At the PBEsol+D3 level, rhombohedral ZnInAsSe in R3m (remark: without LO-TO splitting) shows a highest optical phonon frequency at Γ of 247 cm-1.

At the optB88-vdW level, monoclinic TeBr<sub>3</sub> in Cm (P = 1.5 GPa) (remark: without LO-TO splitting) shows a highest optical phonon frequency at Γ of 213 cm-1.

According to PBEsol, orthorhombic AuPt intermetallic in Pmmn (remark: without LO-TO splitting) has a highest optical phonon frequency at Γ of 173 cm-1.

At the r2SCAN level, Ru2NiAl3 in P-3m1 (+3% biaxial strain in the (0001) plane) (remark: without LO-TO splitting) shows a highest optical phonon frequency at Γ of 375 cm-1.

According to HSE06, tetragonal tantalum titanium niobium silicide TaTiNb<sub>4</sub>Si<sub>4</sub> in P4/m ((001)-plane biaxial strain: -0.5%) (remark: without LO-TO splitting) has a highest optical phonon frequency at Γ of 499 cm-1.

At the PBEsol level, triclinic ordered Hg<sub>0.5</sub>Cd<sub>0.5</sub>Se<sub>0.5</sub>Te<sub>0.25</sub>S<sub>0.25</sub> in P1 (remark: without LO-TO splitting) shows a highest optical phonon frequency at Γ of 258 cm-1.

According to HSE06, hexagonal MnGa<sub>2</sub>Al<sub>6</sub> intermetallic in P-62m (remark: without LO-TO splitting) has a highest optical phonon frequency at Γ of 338 cm-1.

According to SG4, monoclinic ordered Mg<sub>0.5</sub>Hg<sub>0.5</sub>Te in C2/m (remark: without LO-TO splitting) has a highest optical phonon frequency at Γ of 223 cm-1.

According to SevenNet-0 (machine-learned potential), rhombohedral CsRb<sub>2</sub>PF<sub>6</sub> in R3 (remark: without LO-TO splitting) has a highest optical phonon frequency at Γ of 607 cm-1.

According to r2SCAN, rhombohedral ordered Mg<sub>0.5</sub>Cd<sub>0.5</sub>S in R3m (remark: without LO-TO splitting) has a highest optical phonon frequency at Γ of 340 cm-1.

According to PBEsol, tetragonal MgScNi intermetallic in I4mm (remark: without LO-TO splitting) has a highest optical phonon frequency at Γ of 282 cm-1.

At the PBEsol level, trigonal magnesium zinc oxide MgZn<sub>5</sub>O<sub>6</sub> in P-3m1 (uniaxial [0001] strain of +0.5%) (remark: without LO-TO splitting) shows a highest optical phonon frequency at Γ of 591 cm-1.

At the r²SCAN+D3(BJ)-ATM level, moganite (SiO<sub>2</sub>) ((010)-plane biaxial strain: +1%) (remark: without LO-TO splitting) shows a highest optical phonon frequency at Γ of 1202 cm-1. When unstrained SiO2 (P42/mnm) is measured, the highest zone-centre phonon is 966.2 cm⁻¹ (Raman).

At the HSE06 level, Y2Se3 in Fddd (remark: without LO-TO splitting) shows a highest optical phonon frequency at Γ of 231 cm-1.

At the r2SCAN level, rhombohedral beryllium zinc telluride BeZn<sub>3</sub>Te<sub>4</sub> in R3m (sheared by +2.25% between the [1-100] and [0001] axes) (remark: without LO-TO splitting) shows a highest optical phonon frequency at Γ of 463 cm-1.

At the PBEsol level, tetragonal Nb<sub>2</sub>W intermetallic in I4/mmm (remark: without LO-TO splitting) shows a highest optical phonon frequency at Γ of 233 cm-1.

At the r2SCAN level, rhombohedral magnesium copper silicide Mg<sub>2</sub>Cu<sub>3</sub>Si in R-3m (remark: without LO-TO splitting) shows a highest optical phonon frequency at Γ of 382 cm-1.

At the r2SCAN level, orthorhombic Ti<sub>2</sub>Mo intermetallic in Cmcm (remark: without LO-TO splitting) shows a highest optical phonon frequency at Γ of 264 cm-1.

At the r2SCAN level, orthorhombic NiInSn intermetallic in Ima2 (in the AgInSn lattice) (remark: without LO-TO splitting) shows a highest optical phonon frequency at Γ of 110 cm-1.

At the MACE-MPA-0+D3(BJ) (machine-learned potential) level, stannite-type Cu<sub>2</sub>HgGeS<sub>4</sub> (sheared by +2.25% between the [001] and [110] axes) (remark: without LO-TO splitting) shows a highest optical phonon frequency at Γ of 352 cm-1.

At the HSE06 level, rhombohedral lithium radium antimonide Li<sub>4</sub>RaSb<sub>2</sub> in R-3m ((0001)-plane biaxial strain: +1%) (remark: without LO-TO splitting) shows a highest optical phonon frequency at Γ of 347 cm-1.

According to PET-OMAD-S (machine-learned potential), tetragonal ordered W<sub>0.5</sub>Mo<sub>0.5</sub>Pd<sub>2</sub> in P4/mmm (remark: without LO-TO splitting) has a highest optical phonon frequency at Γ of 235 cm-1.

According to PET-OMAD-S (machine-learned potential), orthorhombic InAsO<sub>4</sub> in Cmcm (remark: without LO-TO splitting) has a highest optical phonon frequency at Γ of 872 cm-1.

According to SevenNet-l3i5 (machine-learned potential), orthorhombic Nb<sub>5</sub>Cr intermetallic in Cmmm ((010)-plane biaxial strain: -1.2%) (remark: without LO-TO splitting) has a highest optical phonon frequency at Γ of 241 cm-1.